DFT results

crystal; symmetry; system; method; remark; result; experiment
tin dioxide (SnO2); P63/mmc, No. 194; -; r²SCAN; -; conduction-band effective mass 0.28 m0; SnO2 (P42/mnm): electron mass 0.3 m_e (density-of-states)
CoPb2; Fddd, No. 70; with the lattice vectors of CoIn2; PBEsol; -; "average distance from each atom to its closest neighbor 2.658 angstrom; mean bond length between the Pb site and its 4 nearest neighbours 2.700 angstrom"; -
InSbSe3; Cmc21; -; r²SCAN+D3(BJ); -; calculated band gap E_g 0.46 eV; InSbSe3 (α, orthorhombic): band gap 1.1 eV
Sr2CaCoS6; P21/c; no spin; HSEsol; -; electronic density of states near the Fermi level (within about 0.4 eV) 0.277 states/eV per atom; -
cesium lead bromide (CsPbBr3); P4/mbm, No. 127; -; PET-MAD-S 1.6 (machine-learned potential); -; V/N 40.7 Å^3/atom; CsPbBr3 (Pnma): volume 39.66 Å³/atom (293 K, diffraction)
Ce2O2Cl5; Cmmm, No. 65; -; MACE-MPA-0 (machine-learned potential); -; formation energy -2.34 eV atom⁻¹; -
Sn2TiS3Te3; P3m1, No. 156; with the lattice vectors of Sn2ZrS3Te3; HSE06; doubtful; electronic density of states near the Fermi level (within about 0.2 eV) 0.135 states/eV per atom; -
PbHf5C3Ge3; P3m1; -; r²SCAN; -; V/N 20.2 Å^3/atom; -